Simulation summary

Task: estimate the PET-OMat-S (machine-learned potential) result for tetragonal Ca2TiFeO6 (P4/mmm, No. 123).
Answer: shear modulus (Hill average) 90.00 GPa, Young's modulus (Hill average) 225.7 GPa, elastic constant C11 292.0 GPa, elastic constant C12 91.76 GPa, elastic constant C13 87.07 GPa and elastic constant C33 260.5 GPa

Task: estimate the GGA-PBE result for monoclinic In3GaP4 (Cm, No. 8) (+1% (100) biaxial strain).
Answer: volume 25 Å³ per atom

Task: estimate the LDA result for a sheet of WZrS3Se (fixed WMoS3Se cell).
Answer: calculated band gap 0.0 eV

Task: estimate the CHGNet 0.3.0 (machine-learned potential) result for InGaPSb (Pmm2) (+2% biaxial strain in the (001) plane) (remark: doubtful: it relaxed to a cell whose proportions differ from the given one's by over 8%).
Answer: volume 28 Å³ per atom

Task: estimate the GGA-PBEsol result for rhombohedral ZnZrH6 (R-3m, No. 166) (pressure: 5 GPa).
Answer: change in volume -4.305 %

Q: What does GGA-PBE give for vacancy-ordered double perovskite Cs2PbCl6 (uniaxially strained by +2.25% along [111])?
A: The volume is 36 Å³ per atom.
In the lab, unstrained Cs2PbCl6 (Fm-3m) shows a volume of 31.38 Å³/atom (diffraction).

Task: estimate the AM05 result for orthorhombic CuZnS2 (Pmc21, No. 26).
Answer: calculated band gap 0.0 eV

Task: estimate the GGA-PBE result for rhombohedral ScGaN2 (R3m, No. 160).
Answer: volume 13 Å³ per atom

Task: estimate the GGA-PBEsol result for Ti2WMoSi4 (Pmm2) (+3% biaxial strain in the (001) plane, other dimensions held).
Answer: mean distance to the nearest neighbour 2.647 Å, shortest distance from W to its first shell of neighbours 2.627 Å and longest distance from W to its first shell of neighbours 3.141 Å

Task: estimate the GGA-PBEsol result for L12 Fe3Ni (Pm-3m).
Answer: density of states within about 0.2 eV of the Fermi level 1.415 states/eV per atom, mean Fermi velocity 2.595 10⁵ m/s, elastic constant C44 152.8 GPa and largest spin moment on one atom 1.820 μB

Task: estimate the GGA-PBE result for BiSmCuO4 (I4mm) (+0.8% uniaxial strain along [100]).
Answer: net moment 0.7 μB per atom

Q: What does GGA-PBE give for Mg2CrNi5B2 (P4/mbm)?
A: The volume is 11 Å³ per atom.

Q: What does GGA-PBE give for ScAl2BN4 (Pm)?
A: The hole mass (harmonic mean over directions) is 2.529 m_e.

Task: estimate the r2SCAN+rVV10 result for MoReS2Se2 (P-6m2) (at 6 GPa) (remark: doubtful: the cells may be in different spin or electronic states, so their differences needn't come from the stated change).
Answer: density of states at the Fermi level 0.740 states/eV per atom

Q: What does GGA-PBEsol give for tetragonal CdTiO2Se (P4/mmm, No. 123) (fixed CdTiO2S cell)?
A: The mean distance to the nearest neighbour is 2.172 Å and the mean distance from the Se site to its 6 nearest neighbours is 2.625 Å.

Q: What does MACE-MPA-0 (machine-learned potential) give for orthorhombic PtPd2Co3Si3 (Amm2, No. 38) (remark: without LO-TO splitting)?
A: The top optical phonon is 352 cm⁻¹.